{"formula": "Nb4S9", "sg": "R3m, No. 160", "case": "scheme: MBD-FI, parts: layers", "xc": "HSE06+TS (on r²SCAN+rVV10's structures, with its gain from restacking)", "interlayer binding energy at the HSE06+TS level [meV/Å²]": 17.3}
{"formula": "PtTi5O12", "sg": "F222, No. 22", "xc": "r²SCAN+U", "G [GPa]": 63, "tensile modulus [GPa]": 170}
{"formula": "Ba4Ta2S9", "sg": "P2/c", "xc": "r2SCAN", "G [GPa]": 20, "tensile modulus [GPa]": 52}
{"formula": "Sc2ZrMoN4", "sg": "P-1, No. 2", "case": "(121) face", "xc": "r2SCAN", "surface formation energy [J/m2]": 1.4}
{"formula": "Tl31In(P2O7)8", "sg": "P3", "xc": "r2SCAN", "cell volume per atom [A^3/atom]": 17}
{"formula": "TiTaAl2", "sg": "I4/mmm", "xc": "r²SCAN with the RPA's correction", "mean formation energy of a set of vacancies (RPA-corrected) [eV]": 2.08}
{"formula": "PdSn2", "sg": "Fm-3m, No. 225", "case": "(331) face", "xc": "r2SCAN", "surface formation energy [J/m2]": 0.7}
{"formula": "BiSbO3", "sg": "Imma", "xc": "r2SCAN", "cell volume per atom [A^3/atom]": 18}
{"formula": "CsAgZrS3", "sg": "Cmcm, No. 63", "case": "(152) face", "xc": "r²SCAN+rVV10", "surface formation energy [J/m2]": 0.5}
{"formula": "ZrTc4Ge2", "sg": "C2/m, No. 12", "xc": "r2SCAN", "crystal density [g/cm³]": 9.38, "atomization energy per atom [eV per atom]": 5.73, "density of states at the Fermi level [per eV per atom]": 0.693}
{"formula": "3R-CuGaO2", "xc": "r²SCAN+U+rVV10", "cell volume per atom [A^3/atom]": 11, "experimental value": "volume 11.32 Å³/atom (diffraction)"}
{"formula": "KScZr2N4", "sg": "R-3m, No. 166", "case": "point defect v_N (q = 0)", "xc": "PBEsol", "net magnetic moment of the vacancy supercell relative to the pristine supercell [Bohr magnetons]": 0.00}
{"formula": "Na2SnO3", "sg": "C2/c, No. 15", "xc": "r2SCAN", "crystal density [g/cm³]": 4.90, "energy relative to competing phases [meV atom⁻¹]": -107, "atomization energy per atom [eV per atom]": 4.25}
{"formula": "NaDyO2", "sg": "I41/amd, No. 141", "xc": "HSE06", "remark": "4f levels left out", "calculated smallest direct band-gap energy E_g,dir [eV]": 5.87}
{"formula": "Pt4Sb", "sg": "I4/m, No. 87", "xc": "PBEsol", "cell volume per atom [A^3/atom]": 16}
{"formula": "CaCu2(BO3)2", "sg": "I-42m, No. 121", "xc": "r2SCAN", "crystal density [g/cm³]": 3.78, "energy relative to competing phases [meV atom⁻¹]": 61, "atomization energy per atom [eV per atom]": 5.66}
{"formula": "galena (PbS)", "sg": "Fm-3m, No. 225", "xc": "HSE06", "calculated smallest direct band-gap energy E_g,dir [eV]": 0.80, "calculated band gap in the presence of spin-orbit coupling [eV]": 0.30, "experimental value": "smallest direct gap 0.41 eV (rocksalt, 300 K, direct), band gap 0.42 eV (NaCl type, 300 K, direct)"}
{"formula": "CuAl5TeS7", "sg": "P-3m1, No. 164", "xc": "r²SCAN+rVV10", "crystal density [g/cm³]": 3.15, "energy relative to competing phases [meV atom⁻¹]": 38, "atomization energy per atom [eV per atom]": 4.41}
{"formula": "GeNb3N4", "sg": "R-3m, No. 166", "xc": "r2SCAN", "E_f [eV per atom]": -0.8}
{"formula": "Na2GeO3", "sg": "Cmc21, No. 36", "xc": "r²SCAN+rVV10", "G [GPa]": 30, "tensile modulus [GPa]": 78}
{"formula": "RuSbI", "sg": "P213", "case": "(210) surface", "xc": "r²SCAN+rVV10", "surface formation energy [J/m2]": 1.2}
{"formula": "Pb3TiO5", "sg": "P21, No. 4", "xc": "r2SCAN", "B_0 [GPa]": 25}
{"formula": "ScAuSi", "sg": "F-43m, No. 216", "xc": "r2SCAN", "cell volume per atom [A^3/atom]": 19, "experimental value": "ScAuSi (P-6m2): volume 17.42 Å³/atom (diffraction)"}
{"formula": "Cs2(NH2)I", "sg": "Pnna", "xc": "HSE06", "E_f [eV per atom]": -0.8}
{"formula": "MgGeTeO6", "sg": "P42nm", "case": "(100) surface", "xc": "HSE06, as a correction to r²SCAN+rVV10", "IP_HSE06 [eV]": 9.52, "HSE06 electron affinity of the most stable surface [eV]": 6.35}
{"formula": "AgAl5Te2Se6", "sg": "P2", "xc": "r²SCAN+rVV10", "cell volume per atom [A^3/atom]": 26}
{"formula": "YbAgInGa", "sg": "Pnma, No. 62", "case": "spin-paired calculation", "xc": "r2SCAN", "cell volume per atom [A^3/atom]": 21}
{"formula": "Al5C3N", "sg": "P63/mmc, No. 194", "case": "point defect H_i", "xc": "r²SCAN+rVV10, against HSE06's band edges", "depth of the donor charge transition level from the CBM [eV]": 0.66, "energy of the defect's acceptor level (E_VBM = 0) [eV]": 1.65, "ionization energy of the deepest defect level, measured from the nearer band edge [eV]": 0.66, "E_f(H_i⁺, E_F = E_VBM) [eV]": -0.09}
{"formula": "KNiGa4Ge2", "sg": "P4/mmm, No. 123", "case": "(001) face, spin-paired calculation", "xc": "r2SCAN", "workfunction [eV]": 2.2}
{"formula": "RbCu9Sn4", "sg": "R-3m, No. 166", "xc": "r²SCAN+rVV10", "crystal density [g/cm³]": 7.38, "energy relative to competing phases [meV atom⁻¹]": 84, "atomization energy per atom [eV per atom]": 3.69, "density of states at the Fermi level [per eV per atom]": 0.39}
{"formula": "Mg6SnSe8", "sg": "Fm-3m, No. 225", "xc": "r²SCAN+rVV10", "crystal density [g/cm³]": 4.57, "energy relative to competing phases [meV atom⁻¹]": 2, "atomization energy per atom [eV per atom]": 3.66}
{"formula": "Re2Al2GeSi", "sg": "P4mm, No. 99", "xc": "r2SCAN", "E_f [eV per atom]": -0.4}